{"compound": "Fe3ZnC", "space_group": "Pm-3m", "system": "Ga substituting for Zn, 1 in 8", "method": "MS1", "density of states within about 0.4 eV of the Fermi energy [states/eV per atom]": 0.845, "spin polarisation of the electronic states near the Fermi level [%]": -32.24, "total spin magnetic moment of the cell [μB]": 49.72, "largest local spin magnetic moment μ_spin [μB]": 2.216}
{"compound": "Ir6Ti5V", "space_group": "No. 71", "method": "PET-OMat-S (machine-learned potential)", "cell volume per atom [Å^3/atom]": 14.9}
{"compound": "CdCl2SSn", "space_group": "No. 63", "system": "two-dimensional crystal, 2 layers", "method": "r²SCAN+rVV10", "cleaving energy [J m-2]": 0.42}
{"compound": "(0001)-oriented Mg2RuSn surface", "space_group": "No. 194", "system": "8.6 Å film", "method": "HSE06", "work function Φ [eV]": 3.23}
{"compound": "monoclinic Cu2S3Si", "method": "revPBE0", "calculated max. energy gap near EF [eV]": 3.173, "calculated electronic gap between occupied and empty levels [eV]": 3.173, "experiment": "band gap = 2.56 eV (powder)"}
{"compound": "(11-20)-oriented As2Ge2KNa surface", "space_group": "No. 156", "system": "5.7 Å film", "method": "PET-OMAD-S (machine-learned potential)", "specific surface energy [J m-2]": 0.40}
{"compound": "(110)-oriented PtTa5W4 surface", "space_group": "No. 123", "system": "4.6 Å film", "method": "r2SCAN", "work function Φ [eV]": 4.65}
{"compound": "Zr2GaN", "space_group": "R3m", "system": "(11-20) surface, 4.8 Å film", "method": "HISS", "work function Φ [eV]": 3.40}
{"compound": "Br4Cu2Zn", "space_group": "No. 121", "method": "LDA", "remark": "doubtful: it includes the strain energy of another functional's geometry", "ΔHf [eV per atom]": -0.70}
{"compound": "AgCu2SnSe4", "space_group": "I-42m", "system": "neutral Sn vacancy, 32-atom cell", "method": "BEEF-vdW", "density of states within about 0.4 eV of the Fermi energy [states/eV per atom]": 0.640}
{"compound": "Ag3Pt2Sc3", "space_group": "No. 189", "method": "AM05", "calculated energy band gap [eV]": 0.00}
{"compound": "AuIn2Ti", "space_group": "No. 123", "system": "Vac_Au^{×} defect, 32-atom cell", "method": "v2-sregTM", "density of states within about 0.4 eV of the Fermi energy [states/eV per atom]": 0.602}